{"compound": "LaYH6O6", "space_group": "P-6", "system": "-2.4% biaxial strain in the (0001) plane", "method": "PET-OMat-S (machine-learned potential)", "ΔE vs. the undeformed cell [meV atom⁻¹]": 3.350, "mean in-plane stress σ_∥ (positive = tensile) [GPa]": -2.268}
{"compound": "ordered Sn0.1Si0.4Ge0.5", "space_group": "Cm", "method": "r²SCAN", "calculated band-gap energy [eV]": 0.53}
{"compound": "RhCo", "space_group": "Fd-3m", "method": "SevenNet-l3i5 (machine-learned potential)", "Voigt–Reuss–Hill shear modulus [GPa]": 82.61, "isotropic Young's modulus in the Voigt–Reuss–Hill (VRH) scheme [GPa]": 212.5, "maximum phonon frequency at Γ (simulation cell) [cm⁻¹]": 296.3, "energy per atom referenced to the R-3m atomic arrangement [meV atom⁻¹]": 4.911, "Poisson's ratio (Hill)": 0.286, "polycrystalline longitudinal elastic wave velocity v_l [km s⁻¹]": 5.078}
{"compound": "TiSi4C5", "space_group": "R3m", "system": "under biaxial strain of +2% in the (0001) plane", "method": "mBJ", "electron band mass [m0]": 0.75}
{"compound": "Ni3Ir", "space_group": "Pmm2", "method": "GGA-PBEsol", "volume [Å3/atom]": 11.5}
{"compound": "AlN", "space_group": "P-6m2", "method": "LDA", "remark": "doubtful: it relaxed to a cell whose proportions differ from the given one's by over 8%", "calculated direct gap E_g,dir [eV]": 1.941, "experimental value": "AlN (F-43m): smallest direct gap = 5.93 eV (film, spectroscopic ellipsometry)"}
{"compound": "PdCoB2", "space_group": "I-4m2", "method": "GGA-PBE", "mass density [g/cm³]": 8.457, "mean nearest-neighbour distance [Å]": 1.988, "lattice constant a [Å]": 3.088, "c-axis length [Å]": 15.40, "average of the 7 shortest interatomic distances from the Pd site [Å]": 2.360}
{"compound": "cubic Cs3Sb", "system": "[110] axis strained uniaxially by +2.4%", "method": "HSE06@PBE", "calculated band-gap energy [eV]": 1.43, "experimental value": "unstrained Cs3Sb (DO3, Fm-3m): band gap = 1.6 eV"}
{"compound": "In5S5Cl", "space_group": "P21/m", "system": "under biaxial strain of +2.25% in the (001) plane, other dimensions fixed", "method": "PET-MAD-S 1.6 (machine-learned potential)", "ΔE vs. the undeformed cell [meV atom⁻¹]": 7.087, "mean in-plane stress σ_∥ (positive = tensile) [GPa]": 1.950}
{"compound": "In3GaAlSb5", "space_group": "P1", "system": "P1 order with 40% unlike pairs", "method": "GGA-PBE", "formation energy per atom [eV/atom]": -0.13}
{"compound": "19H-SiC", "space_group": "P3m1", "system": "+1% biaxial strain in the (10-10) plane, other dimensions held", "method": "HSE06@PBE", "calculated direct gap E_g,dir [eV]": 4.130, "experimental value": "unstrained SiC (3C, F-43m): smallest direct gap = 6.0 eV (298 K)"}
{"compound": "SnSi3C4", "space_group": "P3m1", "method": "GGA-PBEsol", "calculated band-gap energy [eV]": 0.97}
{"compound": "Heusler LiIrGa2", "method": "LDA", "C44 [GPa]": 91.12, "Poisson's ratio (Hill)": 0.376}
{"compound": "ZrTiGeSi3", "space_group": "C2", "system": "under biaxial strain of -3% in the (001) plane", "method": "PET-OMat-S (machine-learned potential)", "ΔE vs. the undeformed cell [meV atom⁻¹]": 25.33, "mean in-plane stress σ_∥ (positive = tensile) [GPa]": -9.007}
{"compound": "ScCu2InO4", "space_group": "P-3m1", "system": "-1% uniaxial strain along [1-100]", "method": "GGA-PBE", "average lateral strain [%]": 0.237}
{"compound": "ZnCd5Te6", "space_group": "P31m", "method": "HSEsol", "calculated direct gap E_g,dir [eV]": 1.432}